Calculated properties

Crystal, Space group, System, Theory, Remark, Result, experiment
BeLi2I4, "Pnma, #62", (121) slab, r2SCAN+rVV10, -, specific surface energy 0.22 J m-2, -
Ge2Se3, P21/c, -, optB86b-vdW, -, atomic volume 25.6 Å3/atom, -
Sn3Te4, R-3m, -, DFT-r2SCAN, -, net spin moment 0.00 μB/atom, -
Ni5Se4O12Br2, "P-1, #2", -, r2SCAN+U, -, atomic volume 14.7 Å3/atom, "volume 14.56 Å³/atom (293 K, diffraction)"
Ni2SrF6, "P-31m, #162", -, r2SCAN+U, the magnetic order is undecided, net spin moment 0.44 μB/atom, -
MnSrTeO6, "P312, #149", -, DFT-r2SCAN, -, site magnetic moment (max.) 2.50 μ_B; μ0M 0.00 T; ferromagnetic stabilization energy relative to the lowest competing magnetic order -3 meV per magnetic atom, -
defect chalcopyrite Al2ZnTe4, -, -, DFT-r2SCAN, -, static εr 9.6, -
Ti2ZrHfP2, "I4mm, #107", -, DFT-r2SCAN, -, compression modulus 162 GPa, -
Al10Ru2Th, "Cmcm, #63", (100) slab, DFT-r2SCAN, -, specific surface energy 1.41 J m-2, -
AlGa3P4, "P-43m, #215", -, DFT-r2SCAN, -, enthalpy of formation -0.57 eV per atom, -
Nd2KS3, "P6_3/mmc, #194", -, DFT-r2SCAN, -, atomic volume 26.4 Å3/atom, -
BiAg2Ba5, "I4/mcm, #140", "gap: HSE06, wavelength: 365, period: 100, width: 30, height: 150", "Meep, on r2SCAN", -, wire-grid polarizer extinction ratio at 365 nm 17.2 dB; optical transmission through the wire-grid polarizer (WGP) at 365 nm 62 %, -
Zr2ScN3, "C2/m, #12", spin-orbit: if heavy, DFT-r2SCAN, -, "phonon-limited resistivity at 300 K along the most conductive direction (r2SCAN, with any spin-orbit correction) 15.85 μΩ-cm; r2SCAN electrical resistivity anisotropy ratio (max/min, including any SOC correction) 1.17; phonon contribution to the electrical resistivity at 77 K (Ziman formula) 1.19 μΩ-cm; d ln ρe-ph/dT at T = 300 K (r2SCAN, SOC-corrected where applicable) 0.454 % per K; r2SCAN Drude scattering time τ of electrons at 300 K, including any SOC correction 7.0 fs; ħω_p (r2SCAN, incl. any SOC correction) 6.41 eV", -
Al4GaSb5, "R3m, #160", -, DFT-HSE06, -, theoretical energy gap 1.33 eV, "Al0.8Ga0.2Sb (alloy, F-43m): band gap 1.49 eV (300 K, cast ingot, p-type 8.6e17 to 2.8e18 cm-3, optical)"
Mn11Cu7O24, "P1, #1", -, r2SCAN+U, -, degree of cancellation of the positive thermal expansivity contribution by negative-γ phonon modes at T = 300 K (Hubbard-corrected r2SCAN) 0.00 %; r2SCAN+U full-QHA orientation-averaged linear expansion coefficient αL(300 K) 8.7 ppm/K; product of the modulus of elasticity E and the squared mean coefficient of linear thermal expansion at 300 K from r2SCAN with a Hubbard U correction 11.1 J/(m³ K²), -
BiSb3Te6, "R3m, #160", "temperature: 600, bands: hse06, carriers: electrons, doping: 19", "AMSET without the carriers' screening of phonons (r2SCAN's bands fitted to HSE06's, with spin-orbit coupling)", -, "Seebeck coefficient calculated with AMSET at 600 K and an electron concentration of 10¹⁹ cm⁻³ -33 μV/K; n-type PF_max at 600 K calculated with AMSET 20.8 μW/(cm K²); maximum n-type power factor along the best axis at 600 K (AMSET) 29.5 μW/(cm K²); best-to-worst-axis S²σ ratio at 600 K from AMSET, at the electron concentration that maximizes the best-axis S²σ 8.7; maximum figure of merit zT under electron doping at 600 K using an assumed lattice thermal conductivity 0.42", -
cubic ZrBaO3, "Pm-3m, #221", -, perturbation theory (r2SCAN), -, ε∞ (AMSET input) 4.5, -
SnPN3, "P2_1, #4", temperature: 300, "Boltzmann equation in PET-MAD, on a structure that the potential relaxed and DFT didn't", -, "MLIP-BTE ⟨κ_lat⟩ at 300 K 11.01 W m-1 K-1; lattice contribution to the thermal conductivity at 300 K, maximum over all directions (Boltzmann transport, machine-learnt potential) 14.00 W m-1 K-1; lattice thermal conductivity along the least conductive direction at 300 K (BTE, machine-learned potential) 8.82 W m-1 K-1; ratio of maximum to minimum directional lattice thermal conductivity at 300 K from the Boltzmann transport equation with a machine learning interatomic potential 1.59; isotopically pure mean κL at 300 K (MLIP, BTE) 11.18 W m-1 K-1; average phonon broadening relative to mode frequency at 300 K from the BTE with a machine-learning force field 1.36 %", -
Pd5Ge, "C2/m, #12", -, r2SCAN+rVV10, -, ratio of the second-largest to the largest principal plasma energy 0.92; solar absorption efficiency of a flat surface 33 %; daylight transmittance at a film thickness of 10 nm 24 %; plasmonic quality factor −ε1/ε2 at 633 nm 0.53; 633 nm reflectivity 66 %; reflectivity difference ΔR between polarisations at λ = 633 nm 6 points, -
CuRb3O2, "P4_12_12, #92", -, DFT-HSE06, -, theoretical Eg (direct) 2.92 eV; theoretical band-gap energy (incl. SOC) 2.91 eV; D_calc 4.02 g/cm3; signed distance to the hull of all other phases (positive above) 8 meV per atom, -
Rb12Au6O, R-3, -, r2SCAN+rVV10, -, enthalpy of formation -0.29 eV per atom, -
Sn2Ir2Sr3, "Pbcm, #57", -, r2SCAN+rVV10, -, atomic volume 26.6 Å3/atom, -
Ta3Mo, Fm-3m, -, DFT-r2SCAN, -, enthalpy of formation -0.07 eV per atom, -
MnMgGe, "P4/nmm, #129", (001) slab, DFT-r2SCAN, -, specific surface energy 0.82 J m-2, -
Li3As, "P6_3/mmc, #194", -, Boltzmann equation in r2SCAN, -, "wave-like tunneling fraction of the lattice thermal conductivity at 300 K from the Boltzmann transport equation with r2SCAN 10.72 %; r2SCAN Boltzmann-transport lattice thermal conductivity anisotropy (highest/lowest direction) at 300 K 1.03; lowest directional κL at 300 K (r2SCAN, phonon BTE) 3.27 W m-1 K-1; average phonon linewidth-to-frequency ratio at 300 K from the Boltzmann transport equation with r2SCAN 6.24 %; lattice thermal conductivity (κxx + κyy + κzz)/3 at 300 K in r2SCAN 3.32 W m-1 K-1", -
GaZnAgS3, "Cm, #8", "temperature: 300, grain: 20, mass of: S, mass: 127.6", "Boltzmann equation in the hybrid HSE06, with S's mass set to 127.6", -, "relative coherence contribution to the lattice thermal conductivity at 300 K (BTE, HSE06, mass of one element modified) 3.06 %; relative contribution of four-phonon processes to the scattering of heat-carrying modes at 300 K, from the HSE06 Boltzmann transport equation with the atomic mass of one element modified 21.7 %; Λ50% of κL accumulation (300 K, BTE, HSE06, one element's mass changed) 100.1 nm; HSE06 phonon BTE thermal conductivity in the a direction at 300 K with a modified mass for one atomic species 2.76 W m-1 K-1; κph,b (300 K, HSE06 BTE, modified mass for one atomic species) 3.48 W m-1 K-1; κph parallel to c at 300 K from the Peierls–Boltzmann equation at the HSE06 level, with one element assigned a different mass 2.87 W m-1 K-1", -
In12SrO19, "P6_3/mmc, #194", -, G0W0 with the Bethe-Salpeter equation (from r2SCAN), -, theoretical optical band gap (G0W0-BSE) 1.99 eV; G0W0-BSE energy of the first direct exciton 2.06 eV; binding energy Eb of the lowest singlet exciton (G₀W₀ bands) 0.17 eV, -
Ni2Gd2Cl, "P-6m2, #187", "temperature: 300, mass of: Cl, mass: 1.0", "Boltzmann equation in r2SCAN+rVV10, with Cl's mass set to 1", -, "average phonon linewidth-to-frequency ratio at 300 K from the r2SCAN Boltzmann transport equation with the mass of one element modified 2.85 %; off-diagonal share of the phonon thermal conductivity at 300 K from r2SCAN Boltzmann transport with one atomic species assigned a different mass 2.29 %; relative weight of four-phonon processes in the scattering of heat-conducting phonons at 300 K after changing the mass of one atomic species (r2SCAN Boltzmann transport) 7.4 %; phonon mean free path at 50% cumulative lattice thermal conductivity at 300 K (BTE, r2SCAN, one element's mass changed) 13.7 nm", -
GaCs6Sb3, "P2_1/m, #11", -, DFT-r2SCAN, -, shear modulus μ 8 GPa; tensile modulus 19 GPa, -
In3PS3, Cmc21, -, TASK, -, theoretical energy gap 2.38 eV, -
Sn3SrO2F10, "C2/m, #12", -, DFT-r2SCAN, -, atomic volume 14.4 Å3/atom, -
Al3GaO6, "P-1, #2", -, r2SCAN+rVV10, -, atomic volume 9.5 Å3/atom, -